Benchmark for C6H6N4O (P21/c)

Volume. Calculations give 9.98 Å³/atom with r2SCAN+rVV10. In the lab it is 11.00 Å³/atom (298 K, diffraction) and 10.72 Å³/atom (293 K, diffraction).